Computed values

- Mg2BeCd3S6 (space group P3m1): PET-OMat-S (machine-learned potential) (remark: without LO-TO splitting) highest Γ-point phonon frequency 593 cm^-1
- ZrPdNi2Si4 (space group Pm): SevenNet-l3i5 (machine-learned potential) (remark: without LO-TO splitting) highest Γ-point phonon frequency 445 cm^-1
- beta-InSe (space group P63/mmc): r2SCAN+D3(BJ) (remark: without LO-TO splitting) highest Γ-point phonon frequency 228 cm^-1; vs lab value: highest zone-centre phonon = 226.7 cm⁻¹ (single crystal, Raman)
- Sn3Ge3Pb2 (space group R3m): PET-MAD-S 1.6 (machine-learned potential) (remark: without LO-TO splitting) highest Γ-point phonon frequency 241 cm^-1
- PdCu4Ni2 (space group P-1): DFT-HSE06 (remark: without LO-TO splitting) highest Γ-point phonon frequency 240 cm^-1
- ZnSnS2 (space group Pmmm): PET-OMat-S (machine-learned potential) (remark: without LO-TO splitting) highest Γ-point phonon frequency 272 cm^-1
- Na2MgSnS4 (space group I-42m): DFT-PBEsol (remark: without LO-TO splitting) highest Γ-point phonon frequency 374 cm^-1
- V5WFe4 (space group P4/mmm): DFT-PBEsol (remark: without LO-TO splitting) highest Γ-point phonon frequency 329 cm^-1
- V4PbC2As (space group P-6m2): DFT-PBEsol (remark: without LO-TO splitting) highest Γ-point phonon frequency 669 cm^-1
- SrPbSnO4 (space group Cmcm): MACE-MPA-0 (machine-learned potential) (remark: without LO-TO splitting) highest Γ-point phonon frequency 724 cm^-1
- HfAuCuIn (space group F-43m): DFT-PBEsol (remark: without LO-TO splitting) highest Γ-point phonon frequency 143 cm^-1
- RbNaMoF6 (space group P312): DFT-r2SCAN (remark: without LO-TO splitting) highest Γ-point phonon frequency 593 cm^-1
- Y3FeInS7 (space group P63): DFT-r2SCAN (remark: without LO-TO splitting) highest Γ-point phonon frequency 384 cm^-1
- Fe4AuGeC2 (space group P-6m2): DFT-PBEsol (remark: without LO-TO splitting) highest Γ-point phonon frequency 638 cm^-1
- Hg3AsCl3 (space group Pm): DFT-PBEsol (remark: without LO-TO splitting) highest Γ-point phonon frequency 265 cm^-1
- Ga7Bi3As2Sb2 (space group R3m): PET-MAD-S 1.6 (machine-learned potential) (remark: without LO-TO splitting) highest Γ-point phonon frequency 251 cm^-1
- Sc4VP5 (space group Immm): SevenNet-l3i5 (machine-learned potential) (remark: without LO-TO splitting) highest Γ-point phonon frequency 328 cm^-1
- SrPb2Te3 (space group P-3m1): HSE12 (remark: without LO-TO splitting) highest Γ-point phonon frequency 139 cm^-1
- Ca6SO2Br6 (space group P-31m): rVV10 (remark: without LO-TO splitting) highest Γ-point phonon frequency 324 cm^-1
- Pb4H6Cl10Si4 (space group P-1): rVV10 (remark: without LO-TO splitting) highest Γ-point phonon frequency 1688 cm^-1
- Ta3Co7MoAl (space group P3m1): PET-OMat-S (machine-learned potential) (remark: without LO-TO splitting) highest Γ-point phonon frequency 366 cm^-1
- Sc5HfAu4 (space group P4/mmm): PET-OMat-S (machine-learned potential) (remark: without LO-TO splitting) highest Γ-point phonon frequency 223 cm^-1
- PbAu2GeO4 (space group I222): MACE-MPA-0 (machine-learned potential) (remark: without LO-TO splitting) highest Γ-point phonon frequency 603 cm^-1
- Mn3Al2Ge (space group Cmmm): DFT-PBEsol (remark: without LO-TO splitting) highest Γ-point phonon frequency 368 cm^-1
- CO2 (space group P42/mnm), at 1.5 GPa: r2SCAN+D3(BJ) (remark: without LO-TO splitting) highest Γ-point phonon frequency 2373 cm^-1; vs lab value: CO2 (alpha-CO2 (cubic), Pa-3): highest zone-centre phonon = 2344 cm⁻¹ (film, 65 K, infrared transmission spectroscopy)
- PbHg3Te4 (space group Amm2): PET-OMat-S (machine-learned potential) (remark: without LO-TO splitting) highest Γ-point phonon frequency 115 cm^-1
- Fe2NiB2 (space group P4/mbm): DFT-r2SCAN (remark: doubtful; without LO-TO splitting) highest Γ-point phonon frequency 746 cm^-1
- V2Mo5 (space group C2/m): DFT-PBEsol (remark: without LO-TO splitting) highest Γ-point phonon frequency 301 cm^-1
- C3H3N3S3 (space group P-1), at 2 GPa: CHGNet 0.3.0+D3(BJ) (machine-learned potential) (remark: doubtful: it relaxed to a cell whose proportions differ from the given one's by over 8%; without LO-TO splitting) highest Γ-point phonon frequency 2851 cm^-1
- ScAgHfTe4 (space group Imma): PET-MAD-S 1.6 (machine-learned potential) (remark: without LO-TO splitting) highest Γ-point phonon frequency 235 cm^-1
- Lu2GeSe (space group R-3m): DFT-HSE06 (remark: without LO-TO splitting) highest Γ-point phonon frequency 203 cm^-1
- PbInAlF6 (space group P312): DFT-PBEsol (remark: without LO-TO splitting) highest Γ-point phonon frequency 541 cm^-1